Calculated properties

Q: What does r2SCAN give for a (001)-oriented surface of Ra<sub>3</sub>Ga<sub>2</sub>O<sub>5</sub>F<sub>2</sub> (space group I4/mmm)?
A: The E<sub>surf</sub> is 0.23 J/m^2.

Measurements on FePO4 (Pnma) find a volume of 11.32 Å³/atom (diffraction).
Task: estimate the r²SCAN+U result for olivine FePO<sub>4</sub>.
Answer: cell volume per atom 11.5 Å3/atom

Task: estimate the r2SCAN result for Mg<sub>2</sub>Cd<sub>2</sub>TeSe<sub>3</sub> (space group C2) (temperature: 300).
Answer: c-axis lattice thermal conductivity at 300 K from the Boltzmann transport equation with r2SCAN 4.83 W/(m·K)

Q: What does r2SCAN give for Nb<sub>2</sub>Ru<sub>3</sub>Pt<sub>3</sub> (space group Pmmm)?
A: The ΔH<sub>f</sub> is -0.54 eV atom⁻¹.